Calculated properties

| Formula | Symmetry | Case | Functional | Remark | Volume [A^3/atom] | experimental value |
|---|---|---|---|---|---|---|
| PtGe2 | I4/mmm, no. 139 | - | DFT-PBE | - | 17.5 | PtGe2 (Pnnm): volume = 17.39 Å³/atom (diffraction) |
| Cd3Hg3SSe5 | P3m1, no. 156 | - | Stillinger-Weber (force field) | - | 27.4 | - |
| GaB2As3 | P3m1, no. 156 | - | SevenNet-l3i5 (machine-learned potential) | - | 16.2 | - |
| MgCdZn2O4 | Pm | - | DFT-PBE | - | 16.9 | - |
| TaRu2Ag | Fm-3m | - | DFT-PBEsol | - | 15.1 | - |
| rock-salt GaAs | - | - | DFT (r2SCAN) | - | 18.9 | GaAs (F-43m): volume = 22.59 Å³/atom (diffraction) |
| MnCoPtPd | Pmm2, no. 25 | uniaxial strain ∥ [100]: -0.5% | DFT-PBE | - | 13.9 | - |
| CrTiSiN | R3m, no. 160 | (0001) biaxial strain, ε = -2% | MACE-MPA-0 (machine-learned potential) | - | 11.1 | - |
| zinc-blende InSb | F-43m | - | PET-MAD-S 1.6+D3(BJ) (machine-learned potential) | - | 34.4 | volume = 33.85 Å³/atom (diffraction) |
| ScAuSi | P-6m2, no. 187 | - | PET-OMat-S (machine-learned potential) | - | 17.9 | volume = 17.42 Å³/atom (diffraction) |
| In5S5Cl | P21/m, no. 11 | (001) biaxial strain, ε = +0.75% | DFT-PBE | - | 25.3 | unstrained In5S5Cl (P21/m): volume = 23.65 Å³/atom (diffraction) |
| RbBe2BO3F2 | R32, no. 155 | (0001) biaxial strain, ε = -3.6% | PET-OMat-S+D3(BJ) (machine-learned potential) | - | 12.3 | unstrained RbBe2BO3F2 (R32): volume = 12.53 Å³/atom (293 K, diffraction) |
| ordered RuGe0.5Si0.5 | P4/mmm, no. 123 | (110) biaxial strain, ε = -2% | DFT (r2SCAN) | - | 12.8 | - |
| Hf3Nb2N5 | R-3m | at 12 GPa | PET-OMAD-S (machine-learned potential) | - | 10.6 | - |
| In4ScAlN6 | P3m1, no. 156 | pressure: 5 GPa | DFT (LDA) | - | 13.8 | - |
| TaNbO5 | Pm, no. 6 | - | MACE-MPA-0 (machine-learned potential) | doubtful | 14.3 | - |
| ordered Sn0.25Ge0.375Si0.375 | Cm, no. 8 | - | DFT-PBEsol | - | 24.3 | - |
| SnGe4Si | Imm2 | -2% biaxial strain in the (001) plane | SevenNet-l3i5 (machine-learned potential) | - | 24.3 | - |
| cubic Laves phase MgCu2 | - | pressure: 10 GPa | RPBE | - | 13.8 | MgCu2 (Fd-3m) at ambient pressure: volume = 14.42 Å³/atom (diffraction) |
| In3SbSeTe5 | Cm, no. 8 | - | DFT-PBEsol | - | 29.6 | - |
| SiO2 | P6322, no. 182 | - | Tersoff (force field) | - | 16.5 | SiO2 (P3221): volume = 12.56 Å³/atom (diffraction) |
| ordered Ge2.5Si0.5N4 | I-4, no. 82 | - | PET-OMat-S (machine-learned potential) | - | 11.3 | - |
| Cd3Hg3Zn2Se8 | Cmm2, no. 35 | (001) biaxial strain, ε = +2.4% | DFT (r2SCAN) | - | 27.8 | - |
| KS3Cl | R3m, no. 160 | - | MACE-MPA-0 (machine-learned potential) | - | 30.6 | - |
| MnGeO3 | R3c, no. 161 | (0001) biaxial strain, ε = -3.6% | rigid-ion Morse (force field) | - | 9.5 | unstrained MnGeO3 (Pbca): volume = 12.07 Å³/atom (diffraction) |
| ordered Sn0.25Ge0.75 | P3m1, no. 156 | (11-20) biaxial strain, ε = +0.5% | SevenNet-l3i5 (machine-learned potential) | - | 26.8 | - |
| Mo3Nb3Al2C4 | P-3m1, no. 164 | uniaxial strain ∥ [11-20]: -0.5% | LAK | - | 13.3 | - |
| ordered GeS0.75Se1.25 | C2, no. 5 | (001) biaxial strain, ε = -1% | DFT-PBE | - | 27.6 | - |
| ScMnSi | P-62m | no spin | DFT-PBEsol | - | 14.4 | - |
| NiPt | Pm-3m, no. 221 | - | EAM (force field) | - | 12.3 | - |
| Tl2Ga2SeTe3 | Pmm2 | at 4.5 GPa | DFT-PBEsol | - | 24.8 | - |
| Ni2InSb | P21, no. 4 | pressure: 4 GPa | DFT-PBE | - | 16.2 | - |